Task: estimate the PBEsol result for TaGe (F-43m, no. 216).
Answer: V/N 24.1 Å³/atom

Q: What does PBE+U give for Cr2Mn5SbO12 (C2/m, no. 12)?
A: The max. atomic spin moment ms is 4.000 μB.

Q: What does r2SCAN give for MgCdZn4O6 (Cm, no. 8) (shear strain of +1.8% between the [001] and [010] directions)?
A: The total energy per atom referenced to zero strain is 0.444 meV/atom and the shear stress component is 0.638 GPa.

Q: What does PBEsol give for Cs2PbHgBr6 (P4/mmm)?
A: The formation energy is -1.27 eV/atom.

Experiment gives unstrained GaP (zincblende, F-43m) a highest zone-centre phonon of 365 cm⁻¹ (quoted experimental phonon frequency).
Q: What does PW91 give for zinc-blende gallium monophosphide (-2% equibiaxial strain in (110)) (remark: without LO-TO splitting)?
A: The ω_max(Γ) is 371 cm⁻¹.

Q: What does PBEsol give for LiAgCl2 (P4/mmm, no. 123)?
A: The lowest zone-center optical phonon frequency (negative if imaginary) is 50.88 cm⁻¹.

In the lab, Mo (Im-3m) shows a volume of 15.57 Å³/atom (diffraction).
Task: estimate the r²SCAN+rVV10 result for bcc molybdenum.
Answer: V/N 15.5 Å³/atom

In experiments on LiAlO2 (P41212), the formation enthalpy is -1190 kJ/mol (298 K, Kubaschewski's thermochemical tables).
Task: estimate the SevenNet-0 (machine-learned potential) result for LiAlO2 (R-3m).
Answer: formation energy -2.55 eV/atom

Q: What does PW91 give for SrPbBi4O8 (Amm2, no. 38) (remark: doubtful: it includes the strain energy of another functional's geometry)?
A: The formation energy is -1.36 eV/atom.

Task: estimate the PBEsol result for GaAlN2 (R3m, no. 160).
Answer: V/N 10.9 Å³/atom

Task: estimate the PBE result for TaVS5 (Pm).
Answer: N(E) within ~0.2 eV of EF 0.627 states/eV per atom, spin polarization near the Fermi level 31.82 % and max. atomic spin moment ms 0.390 μB

Q: What does LAK give for Al3Zn (Pm-3m, no. 221)?
A: The V/N is 15.9 Å³/atom.

Q: What does MACE-MPA-0 (machine-learned potential) give for half-Heusler ScNiSb?
A: The V/N is 19.0 Å³/atom.

Task: estimate the HSE06 result for Mg2AsCl (R3m, no. 160).
Answer: calculated energy gap 0.65 eV

Q: What does PET-OMat-S (machine-learned potential) give for Nb3WO8 (Cmmm, no. 65) (remark: without LO-TO splitting)?
A: The ω_max(Γ) is 689 cm⁻¹.

Q: What does LDA+U give for Li2Mn3F8 (R-3m, no. 166)?
A: The calculated energy gap is 2.95 eV.

Q: What does LDA give for LuZn3PAs2 (P-6m2, no. 187)?
A: The calculated density is 5.497 g/cm³, the mean nearest-neighbor separation is 2.362 Å, the a-axis lattice constant is 4.335 Å, the cell length c is 10.24 Å and the mean bond length between the Lu site and its 3 nearest neighbours is 2.503 Å.

Q: What does PBEsol give for SiGe7 (P3m1, no. 156) (remark: without LO-TO splitting)?
A: The ω_max(Γ) is 392 cm⁻¹.

Measurements on unstrained CdTe (F-43m) find a highest zone-centre phonon of 141 cm⁻¹ (Raman scattering).
Task: estimate the PBEsol result for sphalerite-type cadmium(II) telluride (-0.75% equibiaxial strain in (001)) (remark: without LO-TO splitting).
Answer: ω_max(Γ) 145 cm⁻¹

Q: What does PBE give for Ge3ZrSn2O9 (P-3m1)?
A: The calculated energy gap is 2.15 eV.

In the lab, CdZn3O4 (alloy, P63mc) shows a band gap of 2.46 eV (film, near-band-edge luminescence).
Q: What does PBE0@PBE give for CdZn3O4 (Pm, no. 6)?
A: The calculated energy gap is 2.71 eV.

Task: estimate the r2SCAN result for Zr2TaMoSi4 (Pmm2) (on the lattice of Ti2TaMoSi4) (remark: doubtful: it relaxed to a cell whose proportions differ from the given one's by over 8%).
Answer: N(E) within ~0.2 eV of EF 0.359 states/eV per atom

Q: What does PET-OMat-S (machine-learned potential) give for WTiSi2 (Imm2) (-1% uniaxial strain along [001])?
A: The V/N is 14.7 Å³/atom.

Q: What does PBEsol give for MnFePtNi5 (P4/mmm, no. 123)?
A: The net spin moment is 1.22 μB per atom.

Q: What does SCAN give for K3NaFeCl6 (R-3m, no. 166)?
A: The net spin moment is 0.36 μB per atom.

Q: What does MEAM (force field) give for FeCo2 (C2/m) (-0.75% uniaxial strain along [001])?
A: The V/N is 11.3 Å³/atom.

Q: What does PBE give for Al2AsP (P-4m2) (-0.5% uniaxial strain along [110])?
A: The ε(0) is 11.0.

Q: What does LDA give for LiCuSn (P6_3/mmc, no. 194) (remark: doubtful)?
A: The N(E) within ~0.2 eV of EF is 0.251 states/eV per atom.

Q: What does PBEsol give for KRbMn2F6 (Fm-3m) (+2.25% biaxial strain in the (001) plane)?
A: The net spin moment is 0.00 μB per atom.

As measured, AgReO4 (I41/a) has a volume of 14.18 Å³/atom (297 K, diffraction).
Q: What does WC give for silver(I) perrhenate (I4_1/a, no. 88)?
A: The V/N is 13.5 Å³/atom.

Task: estimate the PET-OMat-S (machine-learned potential) result for BiTiO3 (R3m).
Answer: V/N 13.0 Å³/atom

Q: What does PBEsol give for GaAlO3 (R3c) (-1.5% biaxial strain in the (0001) plane)?
A: The total energy per atom referenced to zero strain is 7.126 meV/atom and the direction-averaged in-plane stress σip (positive for tension) is -8.149 GPa.